Crystal	Space group	System	Theory	Remark	Result	experiment
In5NSb4	R3m	-	LDA	-	N(E) within ~0.2 eV of EF 0.174 states/eV per atom	-
MgErNi4	F-43m	-	mBEEF	-	atomic volume 13.7 Å³/atom	-
LaTiAl2O6	P4/mmm	-	PBEsol+DMFT	-	largest local d moment surviving at long times in the paramagnet 0.985 Bohr magnetons; largest instantaneous d-electron local moment 1.272 Bohr magnetons	-
La4Li4SiGe3	C2	-	LDA	-	N(E) within ~0.4 eV of EF 0.838 states/eV per atom	-
Cs2TaOBr5	I4mm	on the lattice of Cs2TaOCl5	HSE06	-	mean nearest-neighbor separation 2.630 Å; mean first-shell distance ⟨R⟩ for the Br site 2.600 Å	-
C24H12	P21/c	-	HSE06+D3	-	a 9.920 Å; lattice parameter b 4.762 Å; lattice constant c 15.79 Å; density 1.429 g/cm3; mean nearest-neighbor separation 1.193 Å; conventional unit cell angle β 110.7 deg	a = 10.049, c = 16.094 Å (on the paper's own axes)
SrTa2V2O11	Cm	-	r²SCAN	-	CBM effective mass 1.04 m₀	-
Ti5MoCo4	P4/mmm	-	EAM (force field)	-	lowest zone-center optical phonon frequency (negative if imaginary) 75.64 cm⁻¹	-
La2Pt4InPb3	P-4m2	-	PBEsol	-	atomic volume 23.5 Å³/atom	-
Hf2Ti2SnS10	C2/m	+1.6% biaxial strain in the (100) plane	HSE06+D3(BJ)	-	theoretical band gap 1.26 eV	-
Sc4N2Te3	Pnma	+1.5% uniaxial strain along [100]	HSE06	-	theoretical band gap 1.68 eV	-
Y4NO3	Pm-3m	-	r2SCAN+rVV10	-	atomic volume 13.9 Å³/atom	-
Mg2Y2Rh4SnSi3	P-1	P-1 order with 42% unlike pairs	PBEsol	-	theoretical band gap 0.00 eV	-
Sn2LaTaO6	R-3	-	SevenNet-0 (machine-learned potential)	-	formation energy per atom -2.32 eV per atom	-
Fe3Ir2Ni5	P3m1	-	PBEsol	-	formation energy per atom 0.07 eV per atom	-
Sc2STe2	R-3m	-	r2SCAN+rVV10	-	density 4.787 g/cm3; mean nearest-neighbor separation 2.786 Å; a 3.927 Å; lattice constant c 29.39 Å; mean bond length between the Sc site and its 6 nearest neighbours 2.791 Å	-
Ti5S4Se6	Cm	Cm order with 50% unlike pairs	rev-vdW-DF2	-	atomic volume 20.4 Å³/atom	-
ZrCr2MnO8	Cm	-	HSE06	-	total magnetic moment per atom 0.58 Bohr magnetons per atom	-
TiMnIrCu	P42/mmc	-	PBEsol	-	total magnetic moment per atom 0.64 Bohr magnetons per atom	-
TaPd2Cu	P4/mmm	-	PET-OMat-S (machine-learned potential)	-	lowest zone-center optical phonon frequency (negative if imaginary) 107.8 cm⁻¹	-
Cl	Cmce	at 3 GPa	PET-OMat-S+D3(BJ) (machine-learned potential)	-	lowest zone-center optical phonon frequency (negative if imaginary) 57.41 cm⁻¹	-
BaAu	Pnma	-0.75% uniaxial strain along [010]	PET-MAD-S 1.6 (machine-learned potential)	-	atomic volume 33.1 Å³/atom	unstrained BaAu (Pnma): volume = 32.83 Å³/atom (diffraction)
Cd3CaO4	Cmmm	-	r²SCAN	-	formation energy per atom -1.77 eV per atom	-
wurtzite InN	-	-	WC	-	formation energy per atom 0.01 eV per atom	formation enthalpy = -4.2 kcal/mol (298 K)
Cs4Cu2PSb	Amm2	-	r²SCAN	-	atomic volume 36.6 Å³/atom	-
MnCoF6	R-3	-	WC	-	largest on-site spin moment 2.801 Bohr magnetons	-
Eu2O2Se	P-3m1	+4.5% uniaxial strain along [11-20]	PBEsol	-	theoretical band gap 0.00 eV	-
MgSbTe2Br	C2/m	-	LDA	doubtful: it includes the strain energy of another functional's geometry	formation energy per atom -0.67 eV per atom	-
ZrMoSi	Pnma	+2% biaxial strain in the (100) plane	GAM	-	N(E) within ~0.4 eV of EF 0.492 states/eV per atom; strain energy 14.59 meV/atom; average in-plane stress (σxx + σyy)/2 (tensile > 0) 7.602 GPa	-
KNaPH	P3m1	+3% uniaxial strain along [11-20]	HSE06	-	theoretical band gap 1.75 eV	-
C6H14Cl4CoAs2	P21/c	-	r2SCAN+D3(BJ)	-	atomic volume 11.7 Å³/atom	-
In3BiTe2	I4/mmm	-	MACE-MPA-0 (machine-learned potential)	-	lowest zone-center optical phonon frequency (negative if imaginary) 10.61 cm⁻¹	-